Calculated properties

| crystal | symmetry | case | theory | remark | result | measured |
|---|---|---|---|---|---|---|
| monoclinic AgAlSiS4 | C2, monoclinic | - | r2SCAN meta-GGA | - | energy of formation -0.8 eV/atom | - |
| rhombohedral V6C3N | R3, rhombohedral | - | PET-MAD-S 1.6 (machine-learned potential) | - | elastic constant C44 145.8 GPa; Poisson's ratio (Hill average) 0.281; longitudinal speed of sound in a polycrystal 8.418 km/s; transverse speed of sound in a polycrystal 4.644 km/s; elastic Debye temperature 715.3 K | - |
| rhombohedral silver vanadium fluoride (AgVF6) | R-3, rhombohedral | - | r2SCAN meta-GGA | - | energy of formation -2.6 eV/atom | - |
| hexagonal ordered Si0.5Sn0.5 | P6_3mc, hexagonal | - | B3PW91 | - | calculated smallest direct gap 1.204 eV | - |
| orthorhombic gallium aluminum nitride (GaAl2N3) | Imm2, orthorhombic | - | optB88-vdW | doubtful | mean electron mass 0.38 m_e | - |
| ScNbInC | P-3m1 | - | r2SCAN meta-GGA | - | calculated band gap 0.0 eV | - |
| orthorhombic MnGe2SSe2 | Imm2, orthorhombic | - | HSE06 hybrid DFT | doubtful: it includes the strain energy of another functional's geometry | energy of formation -0.4 eV/atom | - |
| rhombohedral titanium nickel sulfide (Ti3NiS6) | R-3, rhombohedral | - | DFT (PBEsol) | - | volume 16 Å³/atom | volume 16.95 Å³/atom (diffraction) |
| tetragonal potassium barium platinum oxide (K2BaPtO4) | I-4m2, tetragonal | - | SevenNet-0 (machine-learned potential) | - | bulk modulus 55 GPa | - |
| L21 TiCo2Al | - | +3% [001] uniaxial strain, lateral dimensions fixed | DFT (PBEsol) | - | net moment 0.2 μB/atom | unstrained TiCo2Al (Fm-3m): saturation moment per atom 0.1875 μB (5 K, SQUID magnetometry) |
| monoclinic Ba2BiTaO6 | - | +0.75% strain applied along the [001] axis | HSE06 hybrid DFT | - | onset of strong absorption (10 per μm) 4.284 eV; reflectance at 589 nm 13.82 %; refractive index at 589 nm 2.183; extinction coefficient at 589 nm 0.000; refractive index at 193 nm 2.621; extinction coefficient at 193 nm 1.088 | - |
| TaPd6Al | P4/mmm | -1% uniaxial strain along [001] | revTPSS | - | density of states within about 0.2 eV of the Fermi level 0.141 states/eV per atom | - |